## MnN₂Sn (space group No. 156), -1.5% isotropic strain within the (0001) plane
rev-vdW-DF2 results
lattice constant a: 3.102 angstrom
c lattice constant: 6.880 angstrom
theoretical density: 5.839 g/cm³
mean nearest-neighbor separation: 1.917 angstrom
minimum distance from N to its nearest neighbors: 1.811 angstrom
longest N–X distance (X = first-shell neighbor): 1.854 angstrom

## trigonal In₂S₃ (space group No. 164), -1% isotropic strain within the (0001) plane
PBE+D3(BJ) results
lattice constant a: 3.770 angstrom
c lattice constant: 9.026 angstrom
theoretical density: 4.871 g/cm³
mean nearest-neighbor separation: 2.572 angstrom
minimum distance from S to its nearest neighbors: 2.511 angstrom
longest S–X distance (X = first-shell neighbor): 2.816 angstrom
observed: unstrained In2S3 (P-3m1): a = 3.8, c = 9.04 Å; unstrained In2S3 (γ, layered, P-3m1): density 4.8 g/cm³ (stabilised with Sb)

## Ti2Nb2Co5Ni (space group P4/mmm)
DFT (PBE) results
lattice constant a: 3.049 angstrom
c lattice constant: 14.24 angstrom
theoretical density: 7.965 g/cm³
mean nearest-neighbor separation: 2.556 angstrom
minimum distance from Nb to its nearest neighbors: 2.545 angstrom
longest Nb–X distance (X = first-shell neighbor): 2.686 angstrom

## Al₃As₆GaIn₂ (space group No. 8), -1% isotropic strain within the (010) plane
DFT (PBE) results
lattice constant a: 17.93 angstrom
b lattice parameter: 4.184 angstrom
c lattice constant: 8.241 angstrom
theoretical density: 4.580 g/cm³
mean nearest-neighbor separation: 2.496 angstrom
minimum distance from Ga to its nearest neighbors: 2.483 angstrom

## O₆PbSrTi₂ (space group No. 123), P = 3 GPa
DFT (r2SCAN) results
lattice constant a: 3.900 angstrom
c lattice constant: 7.807 angstrom
theoretical density: 6.803 g/cm³
mean nearest-neighbor separation: 2.107 angstrom
minimum distance from O to its nearest neighbors: 1.938 angstrom
longest O–X distance (X = first-shell neighbor): 1.966 angstrom

## AlO₃Sc (space group No. 155)
DFT (PBE) results
lattice constant a: 5.108 angstrom
c lattice constant: 13.72 angstrom
theoretical density: 3.853 g/cm³
mean nearest-neighbor separation: 1.975 angstrom
minimum distance from Sc to its nearest neighbors: 2.027 angstrom
longest Sc–X distance (X = first-shell neighbor): 2.215 angstrom
observed: AlO3Sc (perovskite, Pnma): density 4.28 g/cm³

## FeCoSi4 (space group R-3m)
DFT (PBE) results
lattice constant a: 3.801 angstrom
c lattice constant: 18.60 angstrom
theoretical density: 4.862 g/cm³
mean nearest-neighbor separation: 2.326 angstrom

## C₂Hf₃N₃Zr₂ (space group No. 160)
DFT (PBE) results
lattice constant a: 3.260 angstrom
c lattice constant: 39.89 angstrom
theoretical density: 10.64 g/cm³
mean nearest-neighbor separation: 2.282 angstrom
minimum distance from N to its nearest neighbors: 2.251 angstrom
longest N–X distance (X = first-shell neighbor): 2.372 angstrom

## CdZnO2 (space group Cm)
DFT (r2SCAN) results
lattice constant a: 12.50 angstrom
b lattice parameter: 3.395 angstrom
c lattice constant: 8.183 angstrom
theoretical density: 6.212 g/cm³
mean nearest-neighbor separation: 2.043 angstrom
β (conventional cell): 104.4 °

## Sn3S5Se (space group P3m1)
PBE+D3(BJ) results
lattice constant a: 3.692 angstrom
c lattice constant: 17.47 angstrom
theoretical density: 4.793 g/cm³
mean nearest-neighbor separation: 2.599 angstrom
minimum distance from Se to its nearest neighbors: 2.683 angstrom
longest Se–X distance (X = first-shell neighbor): 2.683 angstrom

## Cu3In (space group P-3m1), at 2 GPa
DFT-LDA results
lattice constant a: 2.782 angstrom
c lattice constant: 8.136 angstrom
theoretical density: 9.303 g/cm³
mean nearest-neighbor separation: 2.520 angstrom
minimum distance from Cu to its nearest neighbors: 2.446 angstrom
longest Cu–X distance (X = first-shell neighbor): 2.782 angstrom

## Co₄Fe₉Mn₃ (space group No. 47)
DFT (PBE) results
lattice constant a: 5.666 angstrom
b lattice parameter: 5.669 angstrom
c lattice constant: 5.679 angstrom
theoretical density: 8.221 g/cm³
mean nearest-neighbor separation: 2.453 angstrom
minimum distance from Co to its nearest neighbors: 2.455 angstrom

## Fe₂LuO₄ (space group No. 12), +2% isotropic strain within the (001) plane
DFT (PBE) results
lattice constant a: 5.985 angstrom
b lattice parameter: 3.502 angstrom
c lattice constant: 8.531 angstrom
theoretical density: 6.731 g/cm³
mean nearest-neighbor separation: 2.010 angstrom
minimum distance from Fe to its nearest neighbors: 1.970 angstrom
observed: Fe2LuO4 (C2/m): a = 5.956, b = 3.437, c = 8.643 Å (synchrotron X-ray and neutron powder diffraction, on the paper's own axes)

## epsilon-FeSi (space group P213)
DFT (PBEsol) results
lattice constant a: 4.406 angstrom
theoretical density: 6.518 g/cm³
mean nearest-neighbor separation: 2.260 angstrom
minimum distance from Fe to its nearest neighbors: 2.260 angstrom
longest Fe–X distance (X = first-shell neighbor): 2.702 angstrom
observed: a = 4.483 Å (B20), density 6.17 g/cm³

## Ge₃KP₃ (space group No. 26), +1.2% isotropic strain within the (001) plane
DFT-LDA results
lattice constant a: 3.657 angstrom
b lattice parameter: 9.022 angstrom
c lattice constant: 10.29 angstrom
theoretical density: 3.422 g/cm³
mean nearest-neighbor separation: 2.461 angstrom
minimum distance from Ge to its nearest neighbors: 2.307 angstrom

## YCr6Ge6 (space group P6/mmm), -0.5% uniaxial strain along [0001]
DFT (PBEsol) results
lattice constant a: 5.044 angstrom
c lattice constant: 8.182 angstrom
theoretical density: 7.706 g/cm³
mean nearest-neighbor separation: 2.536 angstrom
minimum distance from Ge to its nearest neighbors: 2.509 angstrom
longest Ge–X distance (X = first-shell neighbor): 3.173 angstrom
observed: unstrained YCr6Ge6 (HfFe6Ge6-type, P6/mmm): a = 5.169, c = 8.279 Å (powder X-ray diffraction)